hafnium oxide (HfO2) (P42/nmc), under +4.5% shear between [001] and [100]
functional: PBEsol
avg. NN distance rNN: 2.051 Å
shortest bond length from Hf to its first coordination sphere: 2.048 Å
d_max from Hf to its first coordination shell: 2.061 Å

A15 Mo3Si (Pm-3n)
functional: CHGNet 0.3.0 (machine-learned potential)
average volume per atom: 14.9 Å^3/atom
measured: volume 14.61 Å³/atom (diffraction)

In (R-3m)
functional: PBE
average volume per atom: 27.9 Å^3/atom
measured: In (I4/mmm): volume 26.14 Å³/atom (diffraction)

Ti3VO8 (Cm)
functional: MACE-MPA-0+D3(BJ) (machine-learned potential)
lowest zone-center optical phonon frequency (negative if imaginary): 103.1 cm-1

wurtzite magnesium telluride, (0001)-plane biaxial strain: +2%, cell clamped out of plane
functional: r2SCAN
computed smallest valence-to-conduction band gap at the same k-point: 2.920 eV
measured: unstrained MgTe (β, wurtzite, P63mc): band gap 3.49 eV (direct)

zirconium silicate (ZrSiO4) (P321), in the unit cell of GeSiO4
functional: PBE
harmonic mean of the directional hole effective masses: 3.967 m_e

zinc germanium nitride (ZnGeN2) (P21/c)
functional: PBEsol
heat of formation: -0.22 eV per atom

Zr2Br3Cl5 (P1)
functional: HSE06
computed electronic band gap: 4.22 eV

W2MoSi6 (C222)
functional: PBEsol
heat of formation: -0.44 eV per atom

sodium hydride (NaH) (Fm-3m), -1.5% equibiaxial strain in (001)
functional: PBEsol
static dielectric constant ε0: 9.3

TlO4Cl (F-43m), +1.5% equibiaxial strain in (001)
functional: PET-OMAD-S (machine-learned potential)
E_strain: 0.524 meV/atom
mean biaxial stress (tension positive): 0.272 GPa

BaSr2MgGe2O8 (P-3m1), -1.5% equibiaxial strain in (0001)
functional: r2SCANh
computed electronic band gap: 5.40 eV

wurtzite beryllium oxide, uniaxial [11-20] strain of +3%
functional: GW (G0W0@PBE)
computed smallest valence-to-conduction band gap at the same k-point: 10.11 eV
measured: unstrained BeO (wurtzite, P63mc): band gap 10.6 eV

MgZnGe2O6 (R3)
functional: PBE+D3(BJ)
electron effective mass m*: 0.26 m_e

CdHgZn3S5 (R3m), -1.5% equibiaxial strain in (11-20)
functional: Stillinger-Weber (force field)
average volume per atom: 21.4 Å^3/atom

Pb2HfSnO6 (Pmm2)
functional: MS2
remark: doubtful: it includes the strain energy of another functional's geometry
heat of formation: -2.17 eV per atom

BiSbSe3, nanosheet, both in-plane lattice constants changed by +4.8%
functional: PBE
computed smallest valence-to-conduction band gap at the same k-point: 0.844 eV

In2GaAlSb4 (Cm)
functional: vdW-DF
remark: doubtful: it includes the strain energy of another functional's geometry
heat of formation: -0.14 eV per atom

α-CsCl (Pm-3m), +1.5% biaxial strain in the (001) plane
functional: LDA
static dielectric constant ε0: 7.7
measured: unstrained CsCl (Pm-3m): static permittivity 7.2 (table mostly at 300 K)

LiBiSCl2 (Cmcm)
functional: PBEsol+D3(BJ)
electron effective mass m*: 0.37 m_e

Pt5Se4 (P21/c), -3% biaxial strain in the (001) plane
functional: PBEsol
N(E) within ~0.4 eV of EF: 0.306 states/eV per atom
E_strain: 26.90 meV/atom
mean biaxial stress (tension positive): -8.073 GPa

HfSn2SSe5, nanosheet, uniaxial Δa/a0 = -0.5%, with a the shortest lattice vector
functional: PBE
E_strain: 0.212 meV/atom
uniaxial stress (tension positive): -0.308 N/m

BST50 (BaSrTi2O6) (Pmm2), uniaxial [100] strain of +2.25%
functional: GLLB-SC
computed electronic band gap: 3.85 eV
measured: Ba0.5Sr0.5TiO3 (alloy, Pm-3m): optical gap 3.96 eV (film)

indium disilicate (In2Si2O7) (C2/m)
functional: PBEsol
density: 4.981 g/cm3
avg. NN distance rNN: 1.724 Å
lattice constant a: 6.634 Å
b: 8.659 Å
c-axis length: 4.731 Å
lattice angle β of the conventional cell: 102.6 degrees
measured: density 5112 kg/m³, a = 6.626, b = 8.604, c = 4.707 Å (single crystal, 300 K, single-crystal X-ray diffraction, on the paper's own axes)

wurtzite aluminum phosphide, under an applied pressure of 8 GPa
functional: PBEsol
lowest zone-center optical phonon frequency (negative if imaginary): 79.98 cm-1
average ε∞: 8.405
static refractive index n(0) averaged over directions: 2.899
birefringence (ne − no): 0.069
measured: AlP (cubic, F-43m) at ambient pressure: electronic permittivity 7.4; AlP (zincblende, F-43m) at ambient pressure: refractive index 3 (300 K)

WTiO4 (Cmmm), +1.2% shear strain between [100] and [001]
functional: vdW-DF-C09
N(E) within ~0.2 eV of EF: 0.587 states/eV per atom
E_strain: 0.601 meV/atom
τ: 1.472 GPa

SnAlS2F (P4/mmm)
functional: LDA
K0: 99 GPa

In2AlAs3 (I-4m2)
functional: LDA
remark: doubtful: the gap is so narrow that the bands may be crossed or inverted
computed electronic band gap: 0.13 eV

InGaN2 (P3m1)
functional: HSE06
computed electronic band gap: 1.44 eV
measured: In0.5Ga0.5N (alloy, wurtzite, P63mc): band gap 1.75 eV (film, 295 K, optical absorption)

PbGeSe2Te, nanosheet
functional: rVV10
avg. NN distance rNN: 2.799 Å
thickness t measured between outermost atomic centres: 7.688 Å
lattice constant a: 3.982 Å
mean distance between the germanium site and the 6 closest atoms: 2.821 Å

BaPbTiSnO6 (Aem2)
functional: SevenNet-l3i5 (machine-learned potential)
speed of sound (shear waves, polycrystal): 2.211 km/s
Debye temperature (elastic): 292.2 K

Al3AsBi2 (P3m1), in the unit cell of Al3AsSb2
functional: PBEsol0
computed smallest valence-to-conduction band gap at the same k-point: 0.956 eV